Simulation summary

CaAgSi (space group No. 44); r²SCAN; mean atomic volume 20.5 A^3/atom
TiPt₃ (space group No. 194); r²SCAN; mean atomic volume 15.1 A^3/atom; vs observed: TiPt3 (P-3m1): volume = 14.61 Å³/atom (diffraction)
Ba₄Bi₃ScO₁₂ (space group No. 229); r²SCAN; mean atomic volume 15.7 A^3/atom
Cr(N₂H₅)₂(SO₄)₂ (space group No. 2); r2SCAN+rVV10; mean atomic volume 8.5 A^3/atom; vs observed: volume = 8.71 Å³/atom (100 K, diffraction)
Pb₂CuBr₅ (space group No. 15); r2SCAN+rVV10; mean atomic volume 36.6 A^3/atom
C16H14CdN6S4 (space group P-1); r2SCAN+rVV10; mean atomic volume 12.3 A^3/atom; vs observed: volume = 12.82 Å³/atom (293 K, diffraction)
Ag₂HgSiTe₄ (space group No. 121); r2SCAN+rVV10; mean atomic volume 31.0 A^3/atom
Ca4Ag5Zn2 (space group P2/m); r²SCAN; mean atomic volume 23.5 A^3/atom
ScNiPtIn (space group No. 216); r²SCAN; mean atomic volume 16.4 A^3/atom
Sc₃FeAl₃Ge₂ (space group No. 189); r²SCAN; mean atomic volume 17.0 A^3/atom
MoPt₃ (space group No. 123); r²SCAN; mean atomic volume 15.2 A^3/atom
Y6Co2Au (space group Immm); r²SCAN; mean atomic volume 24.6 A^3/atom